crystal & space group & case & method & remark & result & expt. \\
\hline
Cr2PdTe6 & P-31m & - & HSE12s & - & magnetic moment 0.57 μB/atom & - \\
SnMgPAs & I2$_1$2$_1$2$_1$ & - & HSE & - & theoretical smallest direct gap 1.710 eV; hole mass (harmonic mean over directions) 0.283 m_e & - \\
fluorite-type Al$_2$Pt & - & +2% strain applied along the [111] axis & LDA & - & density of states within about 0.2 eV of the Fermi level 0.393 states/eV per atom; mean Fermi velocity 9.907 10⁵ m/s; energy relative to the unstrained cell 3.241 meV/atom; uniaxial stress, positive in tension 2.737 GPa & - \\
BiSbO$_4$ & I4$_1$/amd & in the BiVO$_4$ lattice & LAK & doubtful & electron effective mass 0.86 m_e & - \\
PdCaBN & P4/nmm & - & SevenNet-l3i5 (machine-learned potential) & without LO-TO splitting & highest zone-center phonon 1093 cm-1 & - \\
W$_2$B$_3$ & Imm2 & under biaxial strain of +1% in the (100) plane, other dimensions fixed & SevenNet-0 (machine-learned potential) & - & energy relative to the unstrained cell 3.194 meV/atom; mean in-plane stress, positive in tension 4.915 GPa & - \\
SrTiO3 & R3c & - & LDA & - & volume 11.5 Å³/atom & SrTiO3 (Pm-3m): volume 11.85 Å³/atom (diffraction) \\
Al$_2$ZnPt$_5$ & Cmmm & - & r²SCAN+rVV10 & - & density of states within about 0.2 eV of the Fermi level 0.157 states/eV per atom & - \\
AuHg2InS4 & Pmn21 & - & r²SCAN & - & electron effective mass 0.31 m_e & - \\
VTaHf$_2$Ge$_2$ & Immm & - & HSE & - & density of states within about 0.2 eV of the Fermi level 0.326 states/eV per atom & - \\
Ga$_3$InBAs$_5$ & R3m & - & GGA-PBEsol & - & formation energy -0.07 eV/atom & - \\
SnCaCl$_6$ & R$\bar{3}$ & - & SCAN+rVV10 & - & volume 25.7 Å³/atom & - \\
Hf2NiSi2 & C2/m & +2.4% biaxial strain in the (001) plane, other dimensions held & LDA & - & density of states within about 0.2 eV of the Fermi level 0.539 states/eV per atom & - \\
Ni$_2$PtGe$_4$ & R$\bar{3}$m & - & PET-OMat-S (machine-learned potential) & - & volume 15.7 Å³/atom & - \\
NbP$_2$ & C2/m & (001) plane strained biaxially by +3% & PET-MAD-S 1.6+D3(BJ) (machine-learned potential) & - & energy relative to the unstrained cell 21.31 meV/atom; mean in-plane stress, positive in tension 6.650 GPa & - \\
Cr$_2$VTiN$_4$ & Pm & - & r²SCAN & - & magnetic moment 0.87 μB/atom & - \\
ZnTe & P6$_4$22 & (10$\bar{1}$0) plane strained biaxially by -1% & GGA-PBEsol & - & theoretical band gap 0.45 eV & unstrained ZnTe (F-43m): band gap 2.26 eV (298 K) \\
IrRuO$_4$ & Cmmm & - & r²SCAN & - & longest distance from Ru to its first shell of neighbours 1.988 Å & - \\
C$_2$H$_6$N$_{10}$O$_2$ & P$\bar{1}$ & under 2 GPa pressure & HSE06+D3(BJ) & - & theoretical band gap 4.46 eV & - \\
ZnB2O4 & I4/m, tetragonal & - & r²SCAN+D3(BJ) & - & electron effective mass 0.63 m_e & - \\
C$_8$H$_6$O$_4$S$_2$W & P$\bar{1}$ & - & HSE06+D3 & - & theoretical smallest direct gap 2.652 eV; hole mass (harmonic mean over directions) 3.647 m_e & - \\
Hf3Rh2PdAl3 & P-62m & - & HSE & - & theoretical band gap 0.00 eV & - \\
chalcopyrite AlAgS$_2$ & - & under 1 GPa pressure & MACE-MPA-0+D3(BJ) (machine-learned potential) & - & volume 20.6 Å³/atom & AlAgS2 (I-42d) at ambient pressure: volume 20.80 Å³/atom (diffraction) \\
Pt2Al3 & P-3m1 & +2.4% uniaxial strain along [0001], other dimensions held & GGA-PBEsol & - & density of states within about 0.2 eV of the Fermi level 0.173 states/eV per atom; energy relative to the unstrained cell 8.349 meV/atom; uniaxial stress, positive in tension 6.816 GPa & - \\